First-principles data

Ta$_2$N$_2$PBr (space group Pc) | PBE+D3(BJ) | volume per atom 18.4 A^3/atom
ordered GaP$_{0.75}$As$_{0.25}$ (space group Amm2) | LDA | volume per atom 20.2 A^3/atom
zinc blende BP, +2.4% (110) biaxial strain | GGA-PBEsol | volume per atom 12.0 A^3/atom; vs expt.: unstrained BP (F-43m): volume 11.68 Å³/atom (diffraction)
rock-salt ZrN (space group Fm-3m), at 8 GPa | GGA-PBE | volume per atom 11.8 A^3/atom; vs expt.: ZrN (Fm-3m) at ambient pressure: volume 11.99 Å³/atom (diffraction)
ordered Ge$_{0.25}$Si$_{0.75}$ (space group Cm), under uniaxial strain of -1.5% in the [100] direction | Tersoff (force field) | volume per atom 20.5 A^3/atom
LaSc2Ga3N6 (space group P3m1) | PET-MAD-S 1.6 (machine-learned potential) | volume per atom 11.3 A^3/atom
ZrTiSe4 (space group I-4m2), +1.5% uniaxial strain along [100] | GFN1-xTB (tight binding) | volume per atom 23.5 A^3/atom; vs expt.: unstrained ZrTiSe4 (P2/m): volume 23.13 Å³/atom (diffraction)
KMo3S3 (space group P63/m), -0.5% biaxial strain in the (0001) plane | GGA-PBEsol | volume per atom 20.5 A^3/atom
ordered AlSe$_{0.5}$S$_{0.5}$ (space group R3m), at 3 GPa | MACE-MPA-0+D3(BJ) (machine-learned potential) | volume per atom 21.3 A^3/atom
ZrWN$_2$ (space group P-3m1) | WC | volume per atom 11.0 A^3/atom
InTe (space group P63/mmc), +0.8% uniaxial strain along [11-20] | CHGNet 0.3.0+D3(BJ) (machine-learned potential) | volume per atom 35.0 A^3/atom; vs expt.: unstrained InTe (Fm-3m): volume 29.22 Å³/atom (diffraction)
Li$_2$AgAuPd$_2$O$_4$ (space group Pmm2), +1% (100) biaxial strain | PET-OMat-S (machine-learned potential) | volume per atom 13.1 A^3/atom
SnSi3 (space group P3) | GGA-PBE | volume per atom 23.8 A^3/atom
MoFe$_2$B$_4$ (space group Immm) | MACE-MPA-0 (machine-learned potential) | volume per atom 8.2 A^3/atom; vs expt.: volume 8.47 Å³/atom (diffraction)
K$_3$NaCrCl$_6$ (space group R-3m) | LDA | volume per atom 26.3 A^3/atom
ordered Mg$_{0.5}$Cd$_{0.5}$S$_{0.5}$Se$_{0.5}$ (space group P3m1), -1.6% (10-10) biaxial strain | SevenNet-l3i5 (machine-learned potential) | volume per atom 26.1 A^3/atom